Within r2SCAN+rVV10, RbLuSe2 in P63/mmc is found to have an average volume per atom of 29 Å³/atom. When RbLuSe2 (R-3m) is measured, the volume is 29.06 Å³/atom (153 K, diffraction).